Calculated properties

With MACE-MPA-0 (machine-learned potential), we obtain for zinc-blende GeSi (-1.2% uniaxial strain along [001]) a ΔE vs. the undeformed cell of 0.768 meV atom⁻¹ and a σ (uniaxial, tension positive) of -0.931 GPa.

Calculations on Cd4MgTe8Zn3 (P3m1) with r2SCAN yield an average volume per atom of 32.5 Å3/atom.

With vdW-DF-cx, we obtain for In2LaO6Y (P4/mmm) an electron band mass of 0.67 m_e.

Calculations on In8AsP3Sb4 (C2) with PBEsol yield a calculated bandgap of 0.00 eV.

Calculations on MnPt7 (I4/mmm) with r2SCAN yield a magnetic moment of 0.00 μB per atom.

With SCAN, we obtain for Al3InN4 (Pm-3m) a calculated bandgap of 2.65 eV.

Calculations on AgCuHgS4Si (I-4) with HSE06 yield a calculated bandgap of 1.57 eV.

With PBEsol, we obtain for BaBiBrCa (R-3m) (-4.5% uniaxial strain along [1-100], other dimensions held) (remark: doubtful) an electron band mass of 0.66 m_e.

With LAK, we obtain for CrSi2-type Al2W an average volume per atom of 15.4 Å3/atom.

With rVV10, we obtain for Sn2SSe3 (C2/m) (C2/m order with 39% unlike pairs) an average volume per atom of 32.1 Å3/atom.

Calculations on H4Si (I-43m) (-1.6% biaxial strain in the (111) plane) with LDA yield a hole effective mass mh* harmonically averaged over directions of 0.862 m_e, a ΔE vs. the undeformed cell of 0.747 meV atom⁻¹ and a mean biaxial stress (tension positive) of -0.455 GPa.

With LDA, we obtain for Zr3Se2 (I4/mmm) a calculated bandgap of 0.00 eV.

Calculations on Nb2SeS (Fmm2) with LDA (remark: doubtful: it includes the strain energy of another functional's geometry) yield a ΔE relative to the Pmm2 ordered structure (25% unlike pairs) of 12.73 meV atom⁻¹.

With PBEsol, we obtain for InPS3Se (P1) a minimum optical phonon frequency ω_min at the Γ point (imaginary modes negative) of 62.06 cm⁻¹, an average electronic part of the relative permittivity of 6.425 and a static refractive index n(0) averaged over directions of 2.535.

With r2SCAN, we obtain for BrClCsKO8 (R3m) an average volume per atom of 17.7 Å3/atom.

Calculations on CsRb2AsO4 (I-42m) with revTPSS yield an electron band mass of 0.42 m_e.

Calculations on TaW3Se5Te3 (P3m1) with r2SCAN+rVV10 yield a ΔHf of -0.27 eV per atom.

With r2SCAN+rVV10, we obtain for CMn4 (Pm-3m) (on the lattice of Mn4N) a magnetic moment of 2.53 μB per atom.

Calculations on Cd2GaZr5 (I4/mcm) with v2-sregTM yield an electronic density of states near the Fermi level (within about 0.4 eV) of 1.236 states/eV per atom.

Experimentally, ZnTe (zincblende, F-43m) has a hole mass of 0.65 m_e. Calculations on ZnTe (Pnma) with PBEsol yield a hole effective mass mh* harmonically averaged over directions of 0.279 m_e.

With LDA, we obtain for Pt2SSeTe2 (R3m) an electronic density of states near the Fermi level (within about 0.2 eV) of 0.728 states/eV per atom.

Calculations on RuIr6Ag3 (P3m1) with MACE-MPA-0 (machine-learned potential) (remark: without LO-TO splitting) yield a highest-frequency Γ mode without LO–TO splitting of 192 cm⁻¹.

With LDA, we obtain for cubic perovskite O3SrTa (remark: doubtful: it includes the strain energy of another functional's geometry) a ΔHf of -3.29 eV per atom.

Measurements on unstrained ZnS (4-layer polytype, P63mc) find a volume of 19.81 Å³/atom (diffraction). With HSE06, we obtain for 4H-ZnS (P63mc) (-1% uniaxial strain along [1-100]) an average volume per atom of 20.0 Å3/atom.